DFT results

| Crystal | Space group | Method | Result | experiment |
|---|---|---|---|---|
| Er2Fe17C3 | R-3m | r2SCAN meta-GGA | Er 5d orbital occupancy per atom 2.3; Er 5d-band center vs. EF (occupied states) -2.85 eV; Fe 3d orbital occupancy per atom 6.7; Fe 3d-band center vs. EF (occupied states) -2.64 eV; C 2p orbital occupancy per atom 3.5; C 2p-band center vs. EF (occupied states) -4.58 eV | - |
| In2HfBr5Cl | I4mm | HSE06 hybrid DFT | calculated VBM–CBM gap 3.56 eV | - |
| CsOsF8 | P4/nmm | r2SCAN meta-GGA | mean atomic volume 15.7 Å³/atom | - |
| FeWCl5 | C2/c | r2SCAN+U+rVV10 | mean atomic volume 23.2 Å³/atom | volume 22.21 Å³/atom (298 K, diffraction) |
| ScRu2Sn2 | Pmmn | r2SCAN meta-GGA | imaginary part of the interband dielectric function at 0.5 eV 58; imaginary part of the interband dielectric function at 0.75 eV 45; imaginary part of the interband dielectric function at 1 eV 29; imaginary part of the interband dielectric function at 1.25 eV 22; imaginary part of the interband dielectric function at 1.5 eV 18; imaginary part of the interband dielectric function at 2 eV 16 | - |
| CaLa3Sb4 | Pm-3m | r2SCAN+rVV10 | closest Ca–Sb contact distance 3.25 Å; closest La–Sb contact distance 3.25 Å | - |
| (Cl2)(AsF6) | C2/m | HSE06 hybrid DFT | calculated VBM–CBM gap 1.59 eV | - |
| BaGa2Te2Se2 | Cccm | r2SCAN + spin-orbit coupling | valence-band spin splitting Δv 0.00 meV; k-linear spin-splitting coefficient of the valence band 0.00 eV Å; spin splitting ΔCB 0.00 meV; spin-splitting strength α in the conduction band 0.00 eV Å | - |
| Ti2MnIr2CuAl2 | P-4m2 | r2SCAN meta-GGA | mean atomic volume 13.6 Å³/atom | - |
| Hf4AuGaN2 | P-6m2 | r2SCAN meta-GGA | resistivity–mean free path product along the worst axis 45.6 ×10⁻¹⁶ Ω m² | - |
| Ca3Mg2Ag3 | P63/mcm | r2SCAN meta-GGA | mean atomic volume 25.0 Å³/atom | - |
| Ba3YTe4 | P2/c | r2SCAN+rVV10 | Vzz at the Y nucleus 0.39 ×10²¹ V/m²; (Vxx − Vyy)/Vzz at the Y site 0.17 | - |